| compound | symmetry | system | functional | remark | result | measured |
|---|---|---|---|---|---|---|
| Ru3NbTi2 | P4/mmm | - | PET-OMat-S (machine-learned potential) | - | isotropic shear modulus μ (Hill approximation) 90.81 GPa; VRH-averaged elastic modulus E 238.6 GPa; elastic stiffness coefficient c11 355.4 GPa; elastic stiffness coefficient c12 123.4 GPa; elastic stiffness coefficient c13 158.8 GPa; elastic stiffness coefficient c33 329.2 GPa | - |
| hcp Lu | - | - | r²SCAN | - | ρ × λ (directional average) 10.10 10⁻¹⁶ Ω m²; (ρλ)_ab 15.40 10⁻¹⁶ Ω m²; c-axis resistivity–mean free path product 5.984 10⁻¹⁶ Ω m²; Hill-averaged Poisson ratio 0.235; longitudinal wave velocity of the polycrystalline aggregate 2.942 km s⁻¹; transverse wave speed cT in a polycrystalline solid 1.731 km s⁻¹ | Poisson's ratio = 0.261 (hcp, 300 K), longitudinal speed of sound = 2.765 km/s (293 K), transverse speed of sound = 1.574 km/s (293 K) |
| WMoC | R3m | - | GGA-PBEsol | - | density of states within about 0.2 eV of the Fermi energy 0.483 states/eV per atom; average electron speed at the Fermi level 5.881 10⁵ m/s; isotropic shear modulus μ (Hill approximation) 142.1 GPa; VRH-averaged elastic modulus E 371.2 GPa; elastic stiffness coefficient c11 519.9 GPa; elastic stiffness coefficient c12 187.9 GPa | - |
| ordered Hg0.5Zn0.5Te | P3m1 | - | DFT-LDA | - | atomic volume 30 Å³ per atom | - |
| face-centered cubic Zr | - | - | MACE-MPA-0 (machine-learned potential) | - | atomic volume 23 Å³ per atom | Zr (Im-3m): volume = 23.72 Å³/atom (diffraction) |
| ordered Sc0.5In0.5N | P4/mmm | [001], [110] shear strain component = +1.8% | GGA-PBE | - | E_strained − E_unstrained 1.611 meV/atom; tangential stress 2.292 GPa | - |
| antifluorite Na2Se | Fm-3m | at 2 GPa | GW (G0W0@PBEsol) | - | computed energy gap 3.9 eV | - |
| zincblende ZnSe | F-43m | (111) biaxial strain, ε∥ = +2%, ε⊥ = 0 | GGA-PBE | without LO-TO splitting | ω_max(Γ) 185 cm^-1 | unstrained ZnSe (zinc blende, F-43m): highest zone-centre phonon = 205 cm⁻¹ (powder, 300 K, Raman scattering) |
| cubic BAs | F-43m | uniaxial strain ε = -2.25% along [110] | GW (G0W0@PBE) | - | computed smallest valence-to-conduction band gap at the same k-point 3.742 eV | unstrained BAs (F-43m): smallest direct gap = 4.12 eV (298 K, ellipsometry) |
| rocksalt CaS | Fm-3m | - | GGA-PBE | - | isotropic shear modulus μ (Hill approximation) 39.43 GPa; VRH-averaged elastic modulus E 96.19 GPa; elastic stiffness coefficient c11 123.8 GPa; elastic stiffness coefficient c12 23.90 GPa; elastic stiffness coefficient c44 33.65 GPa; Hill-averaged Poisson ratio 0.220 | - |
| ordered Ta0.5Nb0.5Al | Fm-3m | - | GGA-PBEsol | without LO-TO splitting | ω_max(Γ) 300 cm^-1 | - |
| NaNCO | R3m | (0001) in-plane biaxial strain of +1% | GGA-PBE | - | effective mass of electrons 0.65 mₑ | - |
| Zr2N2S | P-3m1 | (0001) biaxial strain, ε∥ = +2%, ε⊥ = 0 | GGA-PBE | - | harmonic mean of the directional hole effective masses 0.439 mₑ; E_strained − E_unstrained 13.91 meV/atom; avg. in-plane stress (+ = tension) 7.217 GPa | - |
| chalcopyrite CuInSe2 | I-42d | - | GGA-PBEsol | - | atomic volume 24 Å³ per atom | volume = 24.26 Å³/atom (diffraction) |
| ZnK4As2 | R-3m | (0001) in-plane biaxial strain of -1% | PET-MAD-S 1.6 (machine-learned potential) | - | atomic volume 36 Å³ per atom | unstrained ZnK4As2 (R-3m): volume = 36.67 Å³/atom (293 K, diffraction) |
| zincblende GaAs | - | - | WC | - | atomic volume 23 Å³ per atom | volume = 22.59 Å³/atom (diffraction) |
| tetragonal ZrH2 | - | at 15 GPa | PET-OMAD-S (machine-learned potential) | - | bulk elastic modulus 184 GPa | ZrH2 (I4/mmm) at ambient pressure: bulk modulus = 125 GPa |
| SrCa2NSb | P4/mmm | - | GGA-PBE | doubtful: the gap is so narrow that the bands may be inverted | effective mass of electrons 0.14 mₑ | - |
| ZnSiN2 | R3m | (11-20) in-plane biaxial strain of +4.5% | GGA-PBEsol | - | atomic volume 11 Å³ per atom | - |
| hexagonal NiSe | P6_3/mmc | - | GGA-PBEsol | - | density of states within about 0.2 eV of the Fermi energy 0.619 states/eV per atom; average electron speed at the Fermi level 4.407 10⁵ m/s; directionally averaged bare plasma frequency 5.338 eV; intraband plasma frequency ωp (E ∥ ab) 4.780 eV; Drude plasma energy ħω_p along the c axis 6.309 eV; ρ × λ (directional average) 8.415 10⁻¹⁶ Ω m² | - |
| LaMg2 | Fd-3m | - | PET-MAD-S 1.6 (machine-learned potential) | - | atomic volume 28 Å³ per atom | volume = 28.27 Å³/atom (diffraction) |
| antifluorite K2Se | - | - | GGA-PBEsol | - | atomic volume 37 Å³ per atom | volume = 37.69 Å³/atom (diffraction) |
| BaSb2O6 | P-31m | - | HSE06@PBE | - | computed energy gap 4.7 eV | - |
| InRhLi2 | F-43m | - | GGA-PBEsol | - | crystal density 6.366 g/cm3; avg. NN distance rNN 2.697 Å; unit cell dimension a 6.229 Å; mean bond length between the Rh site and its 8 nearest neighbours 2.697 Å | - |
| ordered Si0.5Ge0.5 | Pmma | (001) biaxial strain, ε∥ = -1.5%, ε⊥ = 0 | LAK | - | computed energy gap 0.8 eV | Si0.5Ge0.5 (alloy, amorphous): optical gap = 1.45 eV (film, hydrogenated a-Si,Ge:H, about 50 at.% Ge, glow discharge, Tauc plot) |
| Al2PN | P-4m2 | - | DFT-LDA | - | bulk elastic modulus 130 GPa | - |
| RuMoN | P4/nmm | - | PET-OMat-S (machine-learned potential) | - | atomic volume 12 Å³ per atom | - |
| zincblende CdSe | F-43m | - | GGA-PBE | - | atomic volume 30 Å³ per atom | CdSe (P63mc): volume = 28.05 Å³/atom (diffraction) |
| ZnAlLi2 | Pmma | superlattice, 2/2 stacking | GGA-PBEsol | - | electron-phonon coupling constant λ 0.301; electronic mean free path at T = 300 K 17.04 nm | - |
| K3Sb | P63/mmc | - | DFT-LDA | - | atomic volume 39 Å³ per atom | volume = 42.02 Å³/atom (diffraction) |
| YScAl2N4 | P4mm | - | DFT-LDA | doubtful: the gap is so narrow that the bands may be crossed or inverted | computed energy gap 0.1 eV | - |
| atokite (SnPd3) | - | - | PET-OMAD-S (machine-learned potential) | - | isotropic shear modulus μ (Hill approximation) 63.54 GPa; VRH-averaged elastic modulus E 169.4 GPa; elastic stiffness coefficient c11 235.3 GPa; elastic stiffness coefficient c12 136.1 GPa; elastic stiffness coefficient c44 75.03 GPa; Hill-averaged Poisson ratio 0.333 | - |